{"formula": "HfPtS4", "sg": "P-4m2", "xc": "PBE", "calculated band gap [eV]": 0.0}
{"formula": "Sc2TaNbO8", "sg": "C2", "xc": "PBE", "density [g/cm³]": 6.019, "mean distance to the nearest neighbour [Å]": 1.946, "lattice constant a [Å]": 6.827, "lattice constant b [Å]": 10.73, "lattice constant c [Å]": 4.972, "β of the conventional cell [°]": 131.9}
{"formula": "monoclinic magnesium metagermanate", "sg": "Cm", "experiment": "MgGeO3 (Pbca): optical gap 5.68 eV (polycrystal, 295 K, diffuse reflectance)", "xc": "HSE06", "calculated smallest direct gap [eV]": 1.707}
{"formula": "trigonal Pb₂HgS₂Te", "sg": "P3m1", "xc": "PBEsol", "formation energy [eV/atom]": -0.3}
{"formula": "orthorhombic ordered Ta₀.₅Nb₀.₅P", "sg": "Pmm2", "xc": "LDA", "density of states within about 0.2 eV of the Fermi level [states/eV per atom]": 0.187}
{"formula": "gray tin (tin)", "case": "(111) in-plane biaxial strain of +0.5%", "xc": "PBEsol", "density of states within about 0.2 eV of the Fermi level [states/eV per atom]": 0.051}
{"formula": "rhombohedral Mg₆ZnO₇", "sg": "R3̄m", "case": "uniaxial [112̄0] strain of +2%", "xc": "PBE", "electron effective mass [m_e]": 0.42}
{"formula": "tetragonal Ag₆InSn", "sg": "P4/mmm", "xc": "LAK", "density of states within about 0.2 eV of the Fermi level [states/eV per atom]": 0.285}
{"formula": "tetragonal LaBi₂O₄Cl", "sg": "P4/mmm", "xc": "PBEsol", "volume [Å³/atom]": 17}
{"formula": "monoclinic Ga₂Al₂GeO₈", "sg": "C2/m", "xc": "MACE-MPA-0+D3(BJ) (machine-learned potential)", "volume [Å³/atom]": 10}
{"formula": "zinc-blende AlP", "sg": "F-43m", "experiment": "Vickers hardness 9.4 GPa (zincblende), Debye temperature 687 K (300 K)", "xc": "SevenNet-0 (machine-learned potential)", "Vickers hardness (empirical estimate) [GPa]": 4.632, "longitudinal speed of sound in a polycrystal [km/s]": 7.415, "transverse speed of sound in a polycrystal [km/s]": 3.645, "elastic Debye temperature [K]": 442.8}
{"formula": "ZnHfSi2O7", "sg": "C2", "xc": "mBJ", "hole mass (harmonic mean over directions) [m_e]": 2.165}